GGA-PBE predicts that orthorhombic Au₃Ba₂ScO₇ (Pmmm) (under 8 GPa) has a volume of 15.0 Å^3/atom. LDA gives Cd2MgF6 (P-3m1) a volume of 11.6 Å^3/atom. rev-vdW-DF2 predicts that MoSi2-type AlAu₂ (I4/mmm) has a volume of 16.6 Å^3/atom. SevenNet-l3i5 (machine-learned potential) gives η-Hf₃N₂ (R3̄m) a volume of 14.0 Å^3/atom. PET-OMat-S (machine-learned potential) gives CuO (P42/mmc) (+1% biaxial strain in the (001) plane) a volume of 11.2 Å^3/atom. Measurements on unstrained CuO (C2/c) find a volume of 10.13 Å³/atom (diffraction). r²SCAN gives Ti5NbC3N3 (Cm) (-1.6% uniaxial strain along [100]) a volume of 10.0 Å^3/atom. PET-OMAD-S (machine-learned potential) predicts that orthorhombic Li₅Cl₄Br (Immm) (under 7.5 GPa) has a volume of 14.5 Å^3/atom. PET-OMAD-S (machine-learned potential) gives tetragonal InTl₂SbS₄ (I4̄2m) a volume of 26.9 Å^3/atom. GGA-PBE gives cubic SnSi₃C₄ (P4̄3m) a volume of 11.8 Å^3/atom. GGA-PBE gives orthorhombic VTiZr₂Si₄ (Pmmm) (under 7.5 GPa) a volume of 15.1 Å^3/atom. rigid-ion Morse (force field) predicts that eskolaite (chromium(III) oxide) (ε_[0001] = -1.5%, uniaxial) has a volume of 9.8 Å^3/atom. As measured, unstrained Cr2O3 (R-3c) has a volume of 9.66 Å³/atom (diffraction). LDA gives trigonal AlB₂As₃ (P3m1) (+0.8% (0001) biaxial strain) a volume of 16.6 Å^3/atom. GGA-PBE predicts that monoclinic NbLaBa₂Se₆ (C2/m) has a volume of 31.3 Å^3/atom. GGA-PBEsol gives thortveitite-type yttrium pyrosilicate (ε_[001] = +2%, uniaxial) a volume of 13.0 Å^3/atom. In the lab, unstrained Y2Si2O7 (C2/m) shows a volume of 12.92 Å³/atom (280 K, diffraction). PBE+D3(BJ) predicts that tetragonal Sb₂OSe₂ (P4/nmm) has a volume of 21.7 Å^3/atom. MACE-MPA-0 (machine-learned potential) gives HfTiN2 (P-6m2) (-3% biaxial strain in the (11-20) plane) a volume of 10.2 Å^3/atom. CHGNet 0.3.0+D3(BJ) (machine-learned potential) gives cubic RbCdF₃ (rubidium cadmium trifluoride) (Pm3̄m) a volume of 17.9 Å^3/atom. GGA-PBE predicts that LiI (P63mc) (-1.2% biaxial strain in the (0001) plane) has a volume of 32.9 Å^3/atom. When unstrained LiI (Fm-3m) is measured, the volume is 27.00 Å³/atom (diffraction). GGA-PBE gives ZnIn (Pmma) a volume of 21.8 Å^3/atom. PET-OMAD-S (machine-learned potential) gives monoclinic Ga₄SnSe₇ (Pc) (ε_[001] = +1%, uniaxial) a volume of 26.4 Å^3/atom. Experiment gives unstrained Ga4SnSe7 (Pc) a volume of 26.25 Å³/atom (293 K, diffraction). GFN1-xTB (tight binding) predicts that triclinic In₄AsP₃ (P1) (Cm ordering, 42% unlike pairs) has a volume of 26.9 Å^3/atom. MACE-MPA-0 (machine-learned potential) predicts that orthorhombic Au₂S₃ (auric sulfide) (Fdd2) has a volume of 22.3 Å^3/atom. GGA-PBEsol predicts that orthorhombic Ni₃Fe₃O₈ (Imm2) (ε_[001] = -1.6%, uniaxial) (remark: doubtful) has a volume of 9.3 Å^3/atom. LDA predicts that AgNiAl2 (Pmm2) (at 16 GPa) has a volume of 12.5 Å^3/atom. vdW-DF-C09 gives monoclinic WSSe (P2/m) a volume of 18.8 Å^3/atom. GGA-PBEsol predicts that half-Heusler ErNiBi (F-43m) has a volume of 21.7 Å^3/atom. GGA-PBE gives half-Heusler CoZrSb (F4̄3m) a volume of 18.9 Å^3/atom. GGA-PBEsol gives tetragonal MoHfN₂ (P4/mmm) a volume of 10.6 Å^3/atom. PET-OMat-S (machine-learned potential) gives trigonal Hf₃SiNb₂N₆ (P3̄m1) (ε_[112̄0] = +1%, uniaxial) a volume of 11.0 Å^3/atom. GGA-PBEsol gives hexagonal AlNb₃C₂ (P6₃/mmc) a volume of 13.2 Å^3/atom. r²SCAN predicts that antifluorite magnesium germanide (Fm3̄m) has a volume of 21.5 Å^3/atom. GGA-PBEsol predicts that orthorhombic NbRbS₃ (Amm2) has a volume of 23.6 Å^3/atom.